Simulation summary

DFT-LDA predicts that HfZrN2 in R-3m has an average DOS within approximately ±0.2 eV of the Fermi level of 0.317 states/eV per atom and an average v_F of 8.338 10⁵ m/s.
PET-OMat-S (machine-learned potential) predicts that L10 MnGa in P4/mmm ([110] axis strained uniaxially by +3%) (remark: not the ground state; doubtful: it relaxed to a cell whose proportions differ from the given one's by over 8%) has an atomic volume of 13.6 Å³ per atom.
DFT (PBEsol) predicts that Ga4P3Bi in I-42m has an atomic volume of 22.4 Å³ per atom.
HSE06 hybrid DFT predicts that Pb2SnMgTe4 in C2/m has a calculated electronic band gap of 0.67 eV.
HSE06+D3 predicts that Sn2PtS3Se3 in P3m1 has an atomic volume of 23.2 Å³ per atom.
HSE06+D3(BJ) gives Au2GeSe3 in Cmc21 ((100) in-plane biaxial strain of +1.5%, no out-of-plane cell relaxation) a calculated E_g (direct) of 1.977 eV.
PET-OMat-S (machine-learned potential) predicts that Zr2CrHf2Mn in Cmcm (remark: without LO-TO splitting) has a maximum zone-center phonon frequency (no LO-TO splitting) of 257 cm^-1.
r²SCAN+D3(BJ) predicts that Sc2CF2 in R-3m ([11-20]–[0001] shear strain: +0.75%) has an average nearest-neighbor distance ⟨d_NN⟩ of 2.210 Å, a shortest C nearest-neighbour distance of 2.270 Å and a largest C–ligand distance in the first coordination shell of 2.271 Å.
PET-OMat-S (machine-learned potential) predicts that TaPt5 in C2/m has a Hill shear modulus of 93.65 GPa, an E_Hill of 249.4 GPa, a Voigt-Reuss-Hill Poisson ratio ν_VRH of 0.332, a v_L (polycrystal) of 4.284 km/s, a S-wave velocity of the polycrystalline material of 2.151 km/s and a θ_D from elastic constants of 286.1 K.
LAK gives CsKGe2Sb2 in P3m1 a median optical transition energy E_med of 3.077 eV.
HSE06+D3 predicts that Se2S in P21 (-3.6% (001) biaxial strain) has an atomic volume of 27.8 Å³ per atom.
r2SCAN meta-GGA predicts that TiMnRh2 in P4/mmm (remark: not the ground state; doubtful: it relaxed to a cell whose proportions differ from the given one's by over 8%) has an average DOS within approximately ±0.2 eV of the Fermi level of 0.267 states/eV per atom, an average v_F of 4.248 10⁵ m/s, a spin polarisation near the Fermi level of -21.92 % and a max. atomic spin moment m_s of 3.898 μB.
r2SCAN meta-GGA gives Ni2Cu2Sn3 in Amm2 a θ_D from elastic constants of 260.1 K.
DFT (PBEsol) gives Mg6ZnGa2 in P-62m an average DOS within approximately ±0.2 eV of the Fermi level of 0.458 states/eV per atom.
DFT (PBEsol) predicts that IrSbP in P21/c (-0.8% (001) biaxial strain) (remark: doubtful) has a directionally averaged hole effective mass (harmonic mean) of 0.427 mₑ.
HSE06 hybrid DFT predicts that Rb3Na3Cd6AsP5 in P31m has a ΔH_f of -0.37 eV per atom.
r2SCAN meta-GGA gives Ca3Ag2AsP3 in Cm a mass per unit volume of 4.285 g/cm³, an average nearest-neighbor distance ⟨d_NN⟩ of 2.600 Å, a length of lattice vector a of 15.16 Å, a b lattice parameter of 4.058 Å, a lattice parameter c of 6.841 Å and a conventional unit cell angle β of 111.9 °.
r²SCAN+D3(BJ) predicts that ScSeCl in Pmmn has an incompressibility of 33 GPa.
DFT (PBEsol) predicts that Sc5As4Se in I4/m has a ΔH_f of -1.50 eV per atom.
DFT (PBEsol) predicts that GeSi3O8 in Cmmm has a mass per unit volume of 4.785 g/cm³, an average nearest-neighbor distance ⟨d_NN⟩ of 1.783 Å, a length of lattice vector a of 5.988 Å, a b lattice parameter of 6.033 Å, a lattice parameter c of 5.474 Å and a Ge-site bond length averaged over the 6 nearest neighbours of 1.872 Å.
DFT-LDA gives PuSi3 in Pm-3m (remark: not the ground state) a ΔH_f of -0.50 eV per atom.
DFT (PBEsol) predicts that Cs2SiF6 in Fm-3m has an atomic volume of 19.3 Å³ per atom. Experiment gives it a volume of 19.52 Å³/atom (diffraction).
PBEsol+SOC gives Ba2NiO4 in Fd-3m (remark: doubtful) a net spin moment of 0.00 μ_B/atom.
rSCAN predicts that LaSb in F-43m (remark: doubtful: it includes the strain energy of another functional's geometry) has a ΔH_f of -0.96 eV per atom. Measurements on LaSb (Fm-3m) find a formation enthalpy of -261.1 kJ/mol, or -1.353 eV/atom (300 K, direct-reaction isoperibol calorimetry).